We ran LDA on otavite (CCdO3) and found that its calculated band gap is 2.76 eV. We ran GW (G0W0@PBE) on Li3Sb (space group Fm-3m, cubic) and found that its calculated band gap is 1.42 eV. In the lab, it shows a band gap of 1.25 eV (β). We ran PBE0@PBE on K2PdBr4 (space group P4/mmm) and found that its calculated band gap is 3.27 eV. Experimentally, it has an optical gap of 1.82 eV (single crystal, 8 K, optical absorption). When CaF2-type Ga2Pt (+1.12% shear strain between [110] and [001]) is calculated with r²SCAN, the calculated band gap is 0.00 eV. Experiment gives unstrained Ga2Pt (CaF2 type, Fm-3m) a band gap of 0 eV (a metal, no gap). We ran PBE on HfSnC2 (space group P-4m2) and found that its calculated band gap is 0.60 eV. We ran AM05 on InNb3 (space group Pm-3n, cubic) and found that its calculated band gap is 0.00 eV. Experimentally, it has a band gap of 0 eV (a metal, no gap). When rock-salt BaO (space group Fm-3m) is calculated with PBEsol, the calculated band gap is 1.88 eV. When BaO (Fm-3m) is measured, the band gap is 4.0 eV (rocksalt). When AgPdSbSn (space group P3m1, trigonal) is calculated with PBE, the calculated band gap is 0.00 eV.